DFT results

ZnPt2Co2 (space group I4/mmm), double counting: fixed, kelvin: 600 by PBEsol+DMFT at 600 K with a fixed double counting → magnetic-ion contribution to the states at the poorer edge of the DMFT gap (0 if there is no gap or a wide band sets it) 0.0 %
FeK2SbSe4 (space group P-1) by r2SCAN+rVV10 → maximum on-site magnetic moment 3.41 μB, μ_0M_s 0.00 T
SnLi4 (space group R-3m) by r2SCAN → bulk elastic modulus 26 GPa
BaLiSb (space group F-43m) by r2SCAN → crystallographic density Dx 3.81 g/cc, decomposition energy ΔEd (compound minus competing phases) 205 meV/atom, E_coh 3.00 eV per atom
VCrLiO4F (space group P-1) by r2SCAN+U → theoretical direct gap Eg^dir 2.31 eV
Ca3VN3 (space group P63/m) by r2SCAN+rVV10 → atomic volume 16 Å3/atom [experiment: Ca3VN3 (Cmcm): volume = 16.02 Å³/atom (diffraction)]
Be2Rb2O3 (space group R-3c) by r2SCAN+rVV10 → crystallographic density Dx 3.65 g/cc, decomposition energy ΔEd (compound minus competing phases) 29 meV/atom, E_coh 4.86 eV per atom
VTl2Br2Cl4 (space group Fmmm) by r2SCAN+rVV10 → atomic volume 26 Å3/atom
TiPN3 (space group Pm) by r2SCAN+rVV10 → magnetic moment per atom 0.0 μB per atom
Ni2BaF6 (space group Fm-3m), start: r²SCAN by spin-polarised G0W0 from r2SCAN (with PBEsol+U's spin-orbit coupling added) → fundamental gap from one-shot GW on top of r2SCAN with SOC included 6.63 eV, exchange splitting of the conduction band edge from G0W0 on top of r2SCAN including spin-orbit coupling 0.00 eV, r2SCAN+G0W0+SOC separation between the conduction band edge and the lowest unoccupied d state 0.00 eV
EuCN2 (europium(II) carbodiimide) (space group R-3m) by r2SCAN → magnetic moment per atom 1.8 μB per atom
CoNiSi (space group Pnma) by r2SCAN → G 92 GPa, elastic modulus (E) 240 GPa
Zn6Pd2Rh4Sr3 (space group I4/mmm) by r2SCAN+rVV10 → bulk elastic modulus 88 GPa
MgFe3O2(PO4)2 (space group P21/c) by r2SCAN+U → atomic volume 11 Å3/atom
LiSrVO4 (lithium strontium vanadate) (space group P21) by HSE06 → theoretical bandgap 5.2 eV
CrMnOsAl (space group F-43m) by r2SCAN → crystallographic density Dx 9.85 g/cc, decomposition energy ΔEd (compound minus competing phases) -26 meV/atom, E_coh 4.91 eV per atom, density of states at the Fermi energy 0.31 per eV per atom